formula  symmetry  case  theory  remark  maximum zone-center phonon frequency (no LO-TO splitting) [cm-1]  measured
LiBaAs  P-6m2  +2.4% biaxial strain in the (0001) plane, other dimensions held  r²SCAN  doubtful; without LO-TO splitting  379  -
thortveitite-type Mg2As2O7  C2/m  +3% biaxial strain in the (010) plane  r²SCAN  without LO-TO splitting  959  unstrained Mg2As2O7 (C2/m): highest zone-centre phonon 1006 cm⁻¹ (powder, highest infrared absorption maximum)
Be (beryllium)  P63/mmc  +0.8% biaxial strain in the (0001) plane  GGA-PBEsol  without LO-TO splitting  699  -
PbSiC2  P3m1  -1.5% biaxial strain in the (10-10) plane  LDA  without LO-TO splitting  837  -
Ge5Si  Imm2  -  GGA-PBEsol  without LO-TO splitting  388  -
ordered In0.5Ga0.5S  P63mc  -  PBE+D3(BJ)  without LO-TO splitting  329  -
AgCu2Sb  F-43m  -  GGA-PBEsol  without LO-TO splitting  130  -
AuGa2  Fm-3m  -  GGA-PBEsol  without LO-TO splitting  154  -